Computed values

Within HSE06, the (110) surface plane of CrN5Nb2Ta2 [I4mm, No. 107] (4.3 Å film) (remark: not the ground state; doubtful: this k-mesh is coarse for a metal) is found to have a WF of 2.71 eV.

Within HSE03, the (110) surface plane of MnP-type GePt [Pnma, No. 62] (9.4 Å film) is found to have a WF of 4.73 eV.

Within HSE06, the (100) surface plane of Ga4LaSc2 [Immm, No. 71] (10.2 Å film) is found to have a WF of 3.77 eV.

A thin film exposing the (11-20) face of CuLa2NiO6 (about 11 Å thick, with N for the outermost O) was studied in PBEsol, where its WF equals 5.23 eV.

Within r²SCAN+D3(BJ), the (100) surface plane of Ba2InMg6 [C2/m, No. 12] (5.3 Å film) is found to have a WF of 2.79 eV.

Within HSE06, the (100) surface plane of MoRhZr6 [I4/mmm, No. 139] (4.6 Å film) is found to have a WF of 3.80 eV.

A 2D slab of Se2Ta [Cmce, No. 64] (2 layers) was studied in rVV10, where its WF equals 5.53 eV. In the lab, Se2Ta (P63/mmc) shows a work function of 5.5 eV (film, 4 layers, in-situ ultraviolet photoemission).

Within optB88-vdW, the (100) surface plane of AuPd [Pmma, No. 51] (7.0 Å film) is found to have a WF of 5.70 eV.

The (110) surface plane of PtTa [P4/mmm, No. 123] (9.9 Å film) was studied in LDA, where its WF equals 4.40 eV.

Within r²SCAN, the (010) surface of Ni2Si [Pmmn] (3.8 Å film) is found to have a WF of 4.96 eV. Experiment gives Ni2Si (Pnma) a work function of 4.94 eV.

Within r²SCAN+SOC, the (010) surface plane of CSi5Sn2 [Cm, No. 8] (9.6 Å film) is found to have a WF of 4.88 eV.

Within HISS, the (110) surface plane of Al2IrRu3Ta2 [P4mm, No. 99] (8.7 Å film) is found to have a WF of 4.73 eV.

The (100) surface plane of Al2La3Sn2 [Immm, No. 71] (8.8 Å film) was studied in PBEsol, where its WF equals 3.54 eV.

The (001) surface plane of InNi4Sn6 [I-42m, No. 121] (9.4 Å film) was studied in r²SCAN, where its WF equals 4.47 eV.

Within r²SCAN, the (10-10) surface of HfPdNiAl [P-3m1] (10.8 Å film) is found to have a WF of 3.86 eV.

Within LDA, the (110) surface of PdCrO4 [I41md] (8.9 Å film) is found to have a WF of 6.47 eV.

The (110) surface of Zr5RhZn4 [P4/mmm] (7.0 Å film) was studied in r²SCAN, where its WF equals 4.13 eV.

A neutral C vacancy in a sheet of Ta2CS2 (35-atom cell) was studied in HISS, where its WF equals 5.72 eV.

Within BEEF-vdW, the (001) surface plane of Ni2Pt2W [C2/m, No. 12] (8.6 Å film) is found to have a WF of 5.14 eV.

Within LDA, the (100) surface plane of Ge2La2Sc [P4/mbm, No. 127] (11.2 Å film) is found to have a WF of 2.72 eV.

Within HSE06, a (001) film of MgY2Se3 (about 9 Å thick (on the ordered crystal's own axes)) is found to have a WF of 2.13 eV.

Within PBEsol, the (10-11) surface plane of AuBi4Pd2 [R-3m, No. 166] (3.9 Å film) is found to have a WF of 4.18 eV.

The (10-11) surface of HfV6Sn6 [P6/mmm] (4.1 Å film) was studied in r²SCAN+rVV10+SOC, where its WF equals 4.55 eV.

Within PBEsol, the (100) surface of Zr4Ag3 [I4/mmm] (6.7 Å film) is found to have a WF of 3.56 eV.